First-principles data

trigonal Li<sub>2</sub>MoF<sub>6</sub> [P312], (0001) plane strained biaxially by -1% / HSE06 / computed band gap: 2.19 eV
orthorhombic CH<sub>4</sub>N<sub>2</sub>Se [Pmc2<sub>1</sub>], fixed CH<sub>4</sub>N<sub>2</sub>S cell / B3PW91 (remark: doubtful: a control may not isolate what it is meant to, or may not be quite as described) / computed band gap: 4.32 eV
C12H16CdN2O8 [C2/m], at 3 GPa / HSE06+D3(BJ) / computed band gap: 4.63 eV
orthorhombic TaCo<sub>2</sub>B<sub>4</sub> [Immm] / HSE06 / computed band gap: 0.00 eV
Al2GaInN3P [#46] / HSE06 / computed band gap: 0.66 eV
K2Au2TiSe4 [C222], on the lattice of K2Ag2TiSe4 / HSE06 / computed band gap: 1.52 eV
α-NiMoO<sub>4</sub>, (100) plane strained biaxially by +2.4% / BLYP / computed band gap: 1.13 eV [experimental value: unstrained NiMoO4 (C2/m): optical gap 2.81 eV (powder, UV-Vis diffuse reflectance)]
hexagonal MnPdP [P-62m] / PBEsol+DMFT (remark: not the ground state) / computed band gap: 0.00 eV
triclinic C<sub>6</sub>H<sub>10</sub>Cl<sub>4</sub>N<sub>4</sub>Ni [P-1] / HSE06+D3 / computed band gap: 3.73 eV
orthorhombic Cd<sub>2</sub>LuPt [Cmcm] / PBEsol / computed band gap: 0.00 eV
rhombohedral Ca<sub>2</sub>AuO<sub>2</sub>Cl [R-3m], (0001) plane strained biaxially by +2% / PBEsol / computed band gap: 2.74 eV
chalcopyrite MgSiN2 [I-42d], +2.4% biaxial strain in the (001) plane / PBEsol / computed band gap: 3.48 eV [experimental value: unstrained MgSiN2 (wurtzite-type superstructure, orthorhombic, Pna21): band gap 5.6 eV (powder, X-ray absorption and emission spectroscopy)]
triclinic C<sub>16</sub>H<sub>4</sub>Cl<sub>4</sub>Bi<sub>4</sub> [P-1] / HSE06+D3(BJ) (remark: doubtful) / computed band gap: 0.69 eV
rhombohedral Sb<sub>4</sub>S<sub>3</sub> [R-3m], (0001) plane strained biaxially by +1% / HSEsol / computed band gap: 0.00 eV
rhombohedral MgCd<sub>2</sub>ZnTe<sub>4</sub> [R3m], R3m ordered phase, 20% dissimilar pairs / HSE06 / computed band gap: 1.76 eV
orthorhombic FeCo<sub>10</sub>Ni [Pmm2], under 20 GPa / HSE06 / computed band gap: 0.00 eV
trigonal MgCd<sub>3</sub>S<sub>3</sub>Te [P3m1], fixed MgZn<sub>3</sub>S<sub>3</sub>Te cell / HSE06 / computed band gap: 0.90 eV
trigonal Ge<sub>4</sub>Si<sub>7</sub>C [P3m1], (0001) plane strained biaxially by -1.5% / LDA / computed band gap: 0.00 eV
Fe2B [I4/mcm], -2.4% biaxial strain in the (001) plane / PBEsol / computed band gap: 0.00 eV [experimental value: unstrained Fe2B (I4/mcm): band gap 0 eV (a metal, no gap)]
orthorhombic GeSiCSn [I2<sub>1</sub>2<sub>1</sub>2<sub>1</sub>], ε = +2% along [010], all other strain components zero / GW (G₀W₀@r2SCAN) / computed band gap: 0.93 eV
HfSi3C4 [Amm2], Amm2 order / evGW0@r2SCAN / computed band gap: 1.56 eV
tetragonal Co<sub>2</sub>SSe [I-42d] / HSE06 / computed band gap: 0.00 eV
trigonal TaVSSe<sub>3</sub> [P3m1] / r2SCAN+SOC / computed band gap: 0.00 eV
orthorhombic Sr<sub>2</sub>SnSb<sub>2</sub> [Cmc2<sub>1</sub>] / HSE06 / computed band gap: 0.39 eV